Computed values

NbNaB4 [P6/mmm, no. 191] | DFT-PBE | calculated energy gap: 0.0 eV
CuAgCs2Br6 [I4/mmm, no. 139] | DD-r2SCANH with spin-orbit coupling | calculated energy gap: 0.4 eV
Ag2HgSI2 [C2221] | DFT-HSE06 | calculated energy gap: 1.9 eV
NaYSn [P63/mmc] | optB86b-vdW | calculated energy gap: 0.0 eV
Li2MgF4 [Imma] | DFT-r2SCAN | calculated energy gap: 8.4 eV
PbHgSr2 [Fm-3m, no. 225] | r2SCAN+rVV10 | calculated energy gap: 0.2 eV
PdCu2Cl6 [P-31m, no. 162] | DFT-HSE06 | calculated energy gap: 0.0 eV
RuReVGe [P4/nmm, no. 129] | DFT-PBE | calculated energy gap: 0.0 eV
LuLiO2 [I41/amd, no. 141] | DD-r2SCANH with spin-orbit coupling | calculated energy gap: 7.2 eV
InAuSe2 [P-4m2, no. 115] | DFT-HSE06 | calculated energy gap: 0.0 eV
AgTaCl7 [P-1] | r2SCAN+rVV10 | calculated energy gap: 0.7 eV
Ca2BaSb2 [I4/mmm, no. 139] | DFT-HSE06 | calculated energy gap: 0.5 eV
AcPt2 [I41/amd] | DFT-r2SCAN | calculated energy gap: 0.0 eV
CaO2 [P63/mmc, no. 194] | optB86b-vdW | calculated energy gap: 2.2 eV
demicheleite-(I) (BiSI) [Pnma] | DFT-HSE06 | calculated energy gap: 2.4 eV; vs measured: optical gap 1.64 eV (optical absorption)
SiO2 [P63/mmc, no. 194] | DFT-r2SCAN | calculated energy gap: 6.3 eV; vs measured: SiO2 (amorphous, fused silica): band gap 8.9 eV
LaWN3 [Pna21] | DFT-HSE06 | calculated energy gap: 1.4 eV; vs measured: LaWN3 (R3c): band gap 1.2 eV (powder)
Mn3SeS2 [Immm, no. 71] | DFT-HSE06 | calculated energy gap: 2.6 eV
scheelite-type WBaO4 | r2SCANh | calculated energy gap: 6.2 eV
CrMn2O4 [C2/c, no. 15] | r2SCAN+U | calculated energy gap: 1.1 eV
Fe2Mg5H12 [Cm, no. 8] | DFT-HSE06 | calculated energy gap: 1.3 eV
YGdF6 [P21/m, no. 11] | DFT-r2SCAN | calculated energy gap: 6.4 eV
YCa2Ge2Si2 [P-4m2, no. 115] | DFT-r2SCAN | calculated energy gap: 0.0 eV
YB3O6 [R3] | DFT-HSE06 | calculated energy gap: 6.8 eV